CsPt2Se3 in No. 166 | PBEsol (remark: without LO-TO splitting) | highest zone-center phonon frequency 230 cm⁻¹
CsKAu2F8 in No. 44 | HSE06 (remark: without LO-TO splitting) | highest zone-center phonon frequency 609 cm⁻¹
zirconium triselenide (ZrSe3) in No. 11, +2% [010] uniaxial strain | rVV10 (remark: without LO-TO splitting) | highest zone-center phonon frequency 272 cm⁻¹ [measured: unstrained ZrSe3 (monoclinic quasi-1D ZrSe3, P21/m): highest zone-centre phonon = 300 cm⁻¹ (Raman scattering)]
aluminum telluride (Al2Te3) in No. 166 | LDA (remark: without LO-TO splitting) | highest zone-center phonon frequency 317 cm⁻¹
MgHf2C in P63/mmc | MACE-MPA-0 (machine-learned potential) (remark: without LO-TO splitting) | highest zone-center phonon frequency 432 cm⁻¹
MnCo in No. 221, biaxial ε∥ = +2.4%, (110) plane | MEAM (force field) (remark: without LO-TO splitting) | highest zone-center phonon frequency 236 cm⁻¹
HfNiGe2 in No. 129 | HSE06 (remark: without LO-TO splitting) | highest zone-center phonon frequency 266 cm⁻¹
Zr2PtRuSi2 in Pmn21 | PBEsol (remark: without LO-TO splitting) | highest zone-center phonon frequency 388 cm⁻¹
Be2Zn5S4Se3 in No. 160 | r²SCAN (remark: without LO-TO splitting) | highest zone-center phonon frequency 601 cm⁻¹
LaAgZnAs2 in P3m1 | PBEsol (remark: without LO-TO splitting) | highest zone-center phonon frequency 193 cm⁻¹
Nb2MoAu2 in No. 139 | MACE-MPA-0 (machine-learned potential) (remark: without LO-TO splitting) | highest zone-center phonon frequency 173 cm⁻¹
FrBrCl in C2/m, at 3 GPa | r²SCAN (remark: without LO-TO splitting) | highest zone-center phonon frequency 256 cm⁻¹
La2Cu in No. 140 | HSE06 (remark: without LO-TO splitting) | highest zone-center phonon frequency 118 cm⁻¹
Ca4ZnO5 in No. 79, applied [001]–[110] shear of +1.8% | MACE-MPA-0+D3(BJ) (machine-learned potential) (remark: without LO-TO splitting) | highest zone-center phonon frequency 441 cm⁻¹
ZrAuIn in No. 186 | SevenNet-l3i5 (machine-learned potential) (remark: without LO-TO splitting) | highest zone-center phonon frequency 166 cm⁻¹
FeSi-type RuSi in P213, -3% uniaxial strain along [001] | r²SCAN (remark: without LO-TO splitting) | highest zone-center phonon frequency 455 cm⁻¹
BaPb3S4 in No. 65, -0.8% [010] uniaxial strain | r²SCAN (remark: without LO-TO splitting) | highest zone-center phonon frequency 254 cm⁻¹
RuGa2 in No. 70, P = 1.5 GPa | r²SCAN (remark: without LO-TO splitting) | highest zone-center phonon frequency 297 cm⁻¹
FrAu3S2 in No. 164 | r²SCAN (remark: without LO-TO splitting) | highest zone-center phonon frequency 329 cm⁻¹
InGa3AlN5 in No. 160, biaxial ε∥ = +1.6%, (0001) plane | PET-OMat-S (machine-learned potential) (remark: without LO-TO splitting) | highest zone-center phonon frequency 735 cm⁻¹
K2SnCd2Te4 in No. 12 | PET-OMat-S (machine-learned potential) (remark: without LO-TO splitting) | highest zone-center phonon frequency 157 cm⁻¹
Hf2ScN in No. 194, +1.2% [11-20] uniaxial strain | r²SCAN (remark: without LO-TO splitting) | highest zone-center phonon frequency 482 cm⁻¹
LaSb2O4Br in No. 123 | HSE06 (remark: without LO-TO splitting) | highest zone-center phonon frequency 539 cm⁻¹
Rb2SBr4I2 in No. 12 | BEEF-vdW (remark: without LO-TO splitting) | highest zone-center phonon frequency 264 cm⁻¹